Calculated properties

According to LAK, Ca substituting for Mg in Mg2Pt3Si (R-3m) (1 in 8) (remark: doubtful: it includes the strain energy of another functional's geometry) has a substitution energy of -0.61 eV.
At the r2SCAN level, the PtY5Se4 (100) surface (I4/mmm) (4.0 Å thick film) shows a work function of 3.14 eV.
At the r2SCAN level, BiSn4Te5 (I4/m) shows a lattice constant a of 10.11 Å, a lattice constant c of 6.376 Å, a density of 6.738 g/cm³, a mean distance to the nearest neighbour of 3.170 Å and a shortest distance between two atoms of 3.166 Å.
According to r2SCAN, Mo2VTi2 (R-3m) has a lattice constant a of 4.424 Å and a lattice constant c of 13.63 Å.
According to PBEsol, a Cr(Zr) center in 1T-zirconium ditelluride (1 in every 9 substituted) has a density of states within about 0.4 eV of the Fermi level of 0.307 states/eV per atom, a spin polarisation near the Fermi level of 6.74 %, a net spin moment of the cell of 2.738 μB and a largest spin moment on one atom of 3.403 μB.
According to PBEsol+D3, a Sn(Te) center in Ga2Se2Te (I41md) (1 in every 8 substituted) (remark: doubtful) has a calculated widest gap near the Fermi level of 0.875 eV.
At the PBEsol level, a Pt(Cu) center in AlCuCo (P3m1) (25% Pt doping) shows a density of states within about 0.4 eV of the Fermi level of 0.843 states/eV per atom, a spin polarisation near the Fermi level of -33.83 %, a net spin moment of the cell of 3.668 μB and a largest spin moment on one atom of 1.004 μB.
According to rev-vdW-DF2, a Li(i)^{×} center in Zn6CdPbSe8 (P-42m) (calculated in a cell of 32 atoms) has a calculated gap between filled and empty levels of 0.000 eV.
At the r²SCAN+SOC level, the (101) surface of Hf5RhSb2 (I4/mcm) (12.2 Å film) (remark: doubtful: it includes the strain energy of another functional's geometry) shows a surface energy of 1.59 J/m2.
At the HSE06 level, VTi3O6 (R3) (remark: doubtful) shows a magnetic moment of 0.10 μB/atom.
At the BLYP level, Ge substituting for Pb (site 5 of 6) in Pb6S2Se3Te (Pm) (1 in 12) (remark: doubtful: it includes the strain energy of another functional's geometry) shows a substitution energy of 0.81 eV.
According to PBEsol, the (001) surface of MgAgBi (P4/nmm) (13.7 Å film) has a surface energy of 0.33 J/m2.
At the LDA+U level, paratellurite (tellurium dioxide) shows a calculated widest gap near the Fermi level of 2.939 eV and a calculated gap between filled and empty levels of 2.939 eV. When it is measured, the optical gap is 3.5 eV.
According to HSE06, K3NiO2 (P41212) has a lattice constant a of 6.045 Å and a lattice constant c of 13.98 Å. In the lab, it shows a = 6.034, c = 14.062 Å (303 K, powder X-ray diffraction).
At the r2SCAN level, a V(Zn)^{×} center (site 2 of 4) in ZnCdSeTe (P1) (calculated in a cell of 32 atoms) shows a mean outward shift of the defect site's first shell of neighbours of -0.067 Å and a largest shift of a host atom of 0.329 Å.
At the PBEsol level, Fe2PdNi6 (C2/m) shows a volume of 11.1 Å³/atom.
At the MACE-MPA-0 (machine-learned potential) level, Hf3ZrCN2 (R3m) shows a volume of 13.7 Å³/atom.
According to r²SCAN+rVV10, Fe substituting for Sn in CdSnPSb (I212121) (1 in 8) (remark: doubtful: it includes the strain energy of another functional's geometry) has a substitution energy of 1.15 eV.
According to HSE06, the AlGaPt2Sr (100) surface (I-4m2) (8.4 Å thick film) has a calculated band gap of 0.00 eV.
According to PBEsol, Fr2NbSeBr5 (I4mm) has a bulk modulus of 11 GPa.
According to vdW-DF-cx, a Zn(Co)^{×} center in Ga2ZnCoSc4 (R-3m) (calculated in a cell of 32 atoms) has a density of states within about 0.4 eV of the Fermi level of 0.593 states/eV per atom, a spin polarisation near the Fermi level of 5.31 %, a net spin moment of the cell of 1.481 μB and a largest spin moment on one atom of 0.873 μB.
According to r²SCAN+D4, a V(N)^{×} center (next to 3 Al and 1 In) in Al4InN5 (Imm2) (relative to the pure elements, supercell of 50 atoms) (remark: doubtful: it includes the strain energy of another functional's geometry) has a formation energy of 5.00 eV.
At the WC level, the Al2Ta3 (100) surface (P4/mbm) (17.3 Å thick film) shows a density of states within about 0.2 eV of the Fermi level of 0.541 states/eV per atom.
At the GAM level, Au substituting for Pd (site 1 of 3) in PtPd5Ag4 (P4/mmm) (1 in 20) (remark: doubtful: it includes the strain energy of another functional's geometry) shows a substitution energy of -0.11 eV.